Simulation summary

formula	space group	system	theory	result	experiment
LaAl₃(BO₃)₄	R32, No. 155	-	r²SCAN+U	total magnetic moment per atom 0.00 μB/atom	-
NbVO₅	Pnma, No. 62	-	r²SCAN+rVV10	E_f -2.72 eV/atom	-
Ba₂Ag₂Te₃	C2/m, No. 12	-	r²SCAN	total magnetic moment per atom 0.00 μB/atom	-
Hg₄BeS₅	I4̄, No. 82	-	r²SCAN	λ (r2SCAN, 0.1 holes/atom) 0.32; ω_log (r2SCAN, 0.1 holes/atom) 9.3 meV; superconducting T_c from an anisotropic r2SCAN calculation at a hole concentration of 0.1 per atom 0.0 K; SC transition temperature (r2SCAN, hole-doped, 0.1 h⁺/atom) 0.0 K	-
Ta₅Ga₃(111) surface	I4/mcm, No. 140	-	r²SCAN	vacuum work function 4.41 eV	-
SrAl2As2O7	R-3c	-	DD-RSH-CAM with spin-orbit coupling	calculated smallest vertical gap relative to the band gap E_g, both from DD-RSH-CAM 0.14 eV	-
In₄AsSe₃(112) surface	I4/mmm, No. 139	-	r²SCAN+rVV10	γ_surf 0.41 J m-2	-
Ti₄MoRe₅	P4/mmm, No. 123	-	r²SCAN	cell volume per atom 15.0 Å³ per atom	-
BaCo₃(P₂O₇)₂	P2₁/c, No. 14	-	r²SCAN+U	largest site-resolved magnetic moment 2.64 μ_B; J_s 0.00 T; energy advantage of parallel spin alignment over the best alternative arrangement -2 meV per magnetic atom	-
Ga2Si4O11	P1	-	r²SCAN+rVV10	cell volume per atom 13.1 Å³ per atom	-
AgZnGaS₃	I4̄2d, No. 122	-	r²SCAN	compression modulus 73 GPa	-
SrMg₃SnN₄	Cm, No. 8	-	r²SCAN	cell volume per atom 14.1 Å³ per atom	-
PtSc2O4	I4/mmm	-	r²SCAN, with independent particles	k (film, λ = 193 nm) 1.28; thin-film refractive index (n) at λ = 193 nm 2.76; absorber thickness for OD = 3 at λ = 193 nm 79 nm	-
MgHgSeS	P3m1, No. 156	temperature: 900, carriers: holes, doping: 19	r²SCAN	p-type power factor anisotropy at 900 K (AMSET, best-axis peak over worst-axis value at the same doping) 2.4; dimensionless figure of merit at 900 K, optimized over hole concentration, for an assumed phonon thermal conductivity 0.54; hole deformation potential Ξ_h 1.2 eV; ion-clamped dielectric constant passed to AMSET 6.2	-
Cd3Te2Se	Cc	-	strained cells' levels (r²SCAN, without spin-orbit coupling)	hole deformation potential Ξ_h 1.9 eV	-
HgGa₂Se₂	R3̄m, No. 166	-	r²SCAN+D4	compression modulus 24 GPa	-
filled skutterudite LaFe₄As₁₂(110) surface	Im3̄, No. 204	-	r²SCAN	γ_surf 1.20 J m-2	-
Sc₂ZrN₃	Immm, No. 71	-	anisotropic Eliashberg theory in r²SCAN	r2SCAN superconducting critical temperature from the anisotropic Eliashberg equations with any spin–orbit coupling (SOC) correction applied 0.5 K	-
AuGaSn	P4/nmm, No. 129	-	r²SCAN+rVV10	total magnetic moment per atom 0.00 μB/atom	-
Cs₃AuSn₄	Pmmn, No. 59	-	HSE06	calculated smallest direct band-gap energy E_g,dir 1.23 eV	-
La₂SnTe	I4₁/amd, No. 141	temperature: 300, grain: 20	Boltzmann equation in the hybrid HSE06	mean relative phonon linewidth at 300 K (BTE, HSE06) 0.44 %; ratio of coherences' conductivity κ_C to total lattice thermal conductivity at 300 K (Boltzmann equation, HSE06) 2.23 %	-
Fe₄(P₄O₁₃)(PO₄)(P₂O₇)	P1̄, No. 2	-	r²SCAN+U	compression modulus 85 GPa	-
Co2MnGe	Fm-3m	-	r²SCAN	total magnetic moment per atom 1.25 μB/atom	saturation moment per atom = 1.267 μB (5 K, SQUID magnetometry)
Cd₃Te₂S	Cc, No. 9	-	r²SCAN	E_f -0.63 eV/atom	-